DFT results

According to LDA, Sn$_4$HgSeTe$_4$ (I4mm, no. 107) has an atomic volume of 28.8 Å³ per atom.

At the PBEsol level, WCu intermetallic (Pmma, no. 51) shows an atomic volume of 13.6 Å³ per atom.

At the PET-OMat-S+D3(BJ) (machine-learned potential) level, C$_{10}$H$_{12}$N$_2$O$_8$S$_2$ (P-1, no. 2) shows an atomic volume of 10.3 Å³ per atom. When it is measured, the volume is 10.53 Å³/atom (diffraction).

At the r2SCAN level, Mg$_8$SeTe$_7$ (Pmm2, no. 25) shows an atomic volume of 32.8 Å³ per atom.

At the PBEsol level, Hf$_3$TiRh$_4$Ge$_4$ (hafnium titanium rhodium germanide) (Pm, no. 6) shows an atomic volume of 15.8 Å³ per atom.

According to PBEsol, Zn$_2$LaSi$_2$ (zinc lanthanum silicide) (P4/mmm, no. 123) has an atomic volume of 18.1 Å³ per atom.

At the rMS-RPBEl level, Cd$_2$Hg$_2$STe$_3$ (P3m1, no. 156) shows an atomic volume of 33.5 Å³ per atom.

At the HISS level, ScRhGe (scandium rhodium germanide) (P-62m, no. 189) (+1.6% [11-20] uniaxial strain) shows an atomic volume of 16.3 Å³ per atom.

At the PBEsol level, In$_3$BP$_4$ (Imm2, no. 44) shows an atomic volume of 22.4 Å³ per atom.

According to PBEsol, RhPt$_2$Cu$_4$Ni intermetallic (I4/mmm, no. 139) (-1.5% (001) biaxial strain) has an atomic volume of 12.4 Å³ per atom.

At the MACE-MPA-0 (machine-learned potential) level, LaZr$_2$Si (lanthanum zirconium silicide) (Cmcm, no. 63) shows an atomic volume of 24.1 Å³ per atom.

According to r2SCAN, K2OsBr6 (Fm-3m) (+1% uniaxial strain along [111]) has an atomic volume of 30.9 Å³ per atom. When unstrained K2OsBr6 (Fm-3m) is measured, the volume is 30.35 Å³/atom (diffraction).

According to PET-MAD-S 1.6 (machine-learned potential), K$_2$NaZnF$_6$ (potassium sodium zinc fluoride) (I4/m, no. 87) (remark: doubtful) has an atomic volume of 13.9 Å³ per atom.

At the PBEsol level, La$_8$O$_8$Te$_3$S (P4/mmm, no. 123) shows an atomic volume of 21.0 Å³ per atom.

According to HSE06, Mn5Pb2Al (I4/mmm) (remark: doubtful: it relaxed to a cell whose proportions differ from the given one's by over 8%) has an atomic volume of 20.1 Å³ per atom.

At the PBEsol level, YSc$_2$Sn$_4$ intermetallic (Immm, no. 71) shows an atomic volume of 24.9 Å³ per atom.

At the SCAN+rVV10 level, PbSrSc4O8 (P-31m) shows an atomic volume of 16.4 Å³ per atom.

According to N12, Sc$_2$In$_3$YN$_6$ (scandium indium yttrium nitride) (P3m1, no. 156) has an atomic volume of 12.2 Å³ per atom.

At the SOGGA level, La$_8$As$_4$Sb$_3$P (I4/mmm, no. 139) (+4.5% [001] uniaxial strain) shows an atomic volume of 30.9 Å³ per atom.

According to PET-OMat-S (machine-learned potential), Ta7Mo (I4/mmm) (+1.5% biaxial strain in the (001) plane) has an atomic volume of 18.1 Å³ per atom.

According to PBEsol, Ti$_3$MoSi$_4$C$_8$ (R3m, no. 160) (external pressure of 1.5 GPa) has an atomic volume of 11.4 Å³ per atom.

At the PBEsol level, NiAu$_2$In$_2$ intermetallic (P-3m1, no. 164) shows an atomic volume of 18.9 Å³ per atom.

At the HSE03 level, LaYFe$_2$CSi$_2$ (Cm, no. 8) (-1.2% [010] uniaxial strain) shows an atomic volume of 16.2 Å³ per atom.

According to r2SCAN, Ti4Mn3Pd (P4/mmm) (-1.6% uniaxial strain along [110]) (remark: doubtful) has an atomic volume of 14.0 Å³ per atom.